Crystal, Space group, Case, expt., Functional, Remark, Static k value
Ag2 O6 P1 V1, C2/m, under 6 GPa pressure, -, DFT (r2SCAN), -, 14
germania, Ima2, under uniaxial strain of +1% in the [100] direction, "unstrained GeO2 (P42/mnm): static permittivity = 14.5 (single crystal, in the basal plane, infrared reflectance)", DFT-PBEsol, -, 4
ScBr3, Pm-3m, -, -, r2SCAN+D3(BJ), -, 29
ordered Sr0.75Ca0.25S, Cmmm, -, -, DFT-PBEsol, -, 12
Mg2Zn3STe4, R3m, +0.5% biaxial strain in the (11-20) plane, -, DFT (r2SCAN), -, 9
wurtzite GaN, P63mc, +2% biaxial strain in the (11-20) plane, "unstrained GaN (wurtzite, P63mc): static permittivity = 9", DFT-PBEsol, -, 11
BaBiSbO6, P312, -, -, DFT (r2SCAN), -, 10
lithium niobite, P6_3/mmc, -, -, SOGGA, -, 14
Mg3 S2 Se1 Te2 Zn2, Cm, -, -, DFT (r2SCAN), -, 8
Br1 O6 Pd1 Rb1, P312, constrained to the CsPdO6Br lattice, -, DFT-PBEsol, -, 10
Bi1 Na2 O6 Ta1, R3, (10-10)-plane biaxial strain: +1.6%, -, DFT (r2SCAN), -, 41
In2AlGa3P6, P1, -, -, DFT-PBEsol, -, 13
As4 Cd1 Mg1 Si2, I-4, -, -, DFT-PBEsol, doubtful, 14
RbKBaSrI6, R3, -, -, DFT (r2SCAN), -, 6
Na2 S3 Se1 Si1 Sr1, Cm, -, -, DFT-PBEsol, -, 11
Mg1 N4 Y2 Zr1, I-42m, -, -, r2SCAN+D3(BJ)-ATM, -, 11
ScInN2, C2/m, -, -, DFT-PBEsol, -, 47
Ga3PAs2, Imm2, -, -, DFT-PBEsol, doubtful, 15
Mg3 S2 Se1 Te3 Zn3, Cm, -, -, DFT-PBEsol, -, 9
Na2HgSiS2Se2, C2, -, -, DFT-PBEsol, -, 15
magnesium pyrovanadate, C2/m, -, "Mg2V2O7 (P-1): static permittivity = 10.5 (polycrystal, microwave dielectric measurement)", DFT-PBEsol, -, 43
Ba2 F6 Zn1, P-3m1, "uniaxial ε_[0001] = +1.5%, ε_⊥ = 0", -, DFT (r2SCAN), -, 14
Cd1 Cs1 Li1 Se1 Te1, C222_1, -, -, SOGGA, -, 11
Cd1 O4 Rb2 Zn2, C2/m, -, -, DFT-PBEsol, doubtful, 13